Calculated properties

Bi2STeCl2 (space group P3m1), uniaxial strain ε = +2% along [0001] / r2SCAN+D3(BJ) (remark: without LO-TO splitting) / ω_max(Γ): 250 cm-1
Mg2NbPd3 (space group P4/mmm) / PBEsol (remark: without LO-TO splitting) / ω_max(Γ): 292 cm-1
Ca4AuCu (space group I422), -1% biaxial strain parallel to (001) / SevenNet-0 (machine-learned potential) (remark: without LO-TO splitting) / ω_max(Γ): 164 cm-1
CsAsSTe (space group R3m) / HSE06 (remark: without LO-TO splitting) / ω_max(Γ): 239 cm-1
NaInSTe (space group Cc) / HSE06 (remark: without LO-TO splitting) / ω_max(Γ): 317 cm-1
wurtzite MgTe / r2SCAN+D3(BJ)-ATM (remark: without LO-TO splitting) / ω_max(Γ): 270 cm-1
In3GaAl2Sb6 (space group Pmm2) / r2SCAN (remark: without LO-TO splitting) / ω_max(Γ): 307 cm-1
MgCdHg2S4 (space group I-42m) / PBEsol (remark: without LO-TO splitting) / ω_max(Γ): 333 cm-1
Cd3In3Bi3SeS2 (space group Cm) / PBEsol (remark: without LO-TO splitting) / ω_max(Γ): 261 cm-1
La2Co2AlSi (space group P4mm) / HSE06 (remark: without LO-TO splitting) / ω_max(Γ): 366 cm-1
LiNb3O8 (space group C2/c) / MACE-MPA-0 (machine-learned potential) (remark: without LO-TO splitting) / ω_max(Γ): 838 cm-1
TaZr2S5Se (space group P3m1) / r2SCAN+D3(BJ) (remark: without LO-TO splitting) / ω_max(Γ): 389 cm-1
Cd2HgSTe2 (space group I-4m2) / r2SCAN (remark: without LO-TO splitting) / ω_max(Γ): 227 cm-1
Ti2Bi (space group I4/mmm), +3% biaxial strain in the (100) plane, other dimensions held / PBEsol (remark: without LO-TO splitting) / ω_max(Γ): 257 cm-1
MgCdO2 (space group R3m) / PBEsol (remark: without LO-TO splitting) / ω_max(Γ): 556 cm-1
SrZnCdF6 (space group P312), +1% biaxial strain in the (0001) plane / PBEsol (remark: without LO-TO splitting) / ω_max(Γ): 417 cm-1
LaYPd2 (space group Amm2) / PBEsol (remark: without LO-TO splitting) / ω_max(Γ): 150 cm-1
Si3Ge3N8 (space group R-3m) / PBEsol (remark: without LO-TO splitting) / ω_max(Γ): 900 cm-1
Cd4Hg4S7Se (space group P3m1) / PET-OMAD-S (machine-learned potential) (remark: without LO-TO splitting) / ω_max(Γ): 287 cm-1
Ti2Pt2GeSi (space group R3m), -1% biaxial strain parallel to (0001) / PBEsol (remark: without LO-TO splitting) / ω_max(Γ): 333 cm-1
B4PAsSb2 (space group R3m), +1% [11-20] uniaxial strain, lateral dimensions fixed / HSE06 (remark: without LO-TO splitting) / ω_max(Γ): 774 cm-1
NO2 (space group P-1), P = 2 GPa / rVV10 (remark: without LO-TO splitting) / ω_max(Γ): 1654 cm-1; vs experiment: NO2 (Im-3) at ambient pressure: highest zone-centre phonon = 1724 cm⁻¹ (Raman)
Ir2Si (space group Fm-3m) / PET-OMAD-S (machine-learned potential) (remark: without LO-TO splitting) / ω_max(Γ): 383 cm-1
Sr2FeO2F2 (space group I4/mmm), uniaxial strain ε = -1.2% along [110] / HSE06 (remark: without LO-TO splitting) / ω_max(Γ): 505 cm-1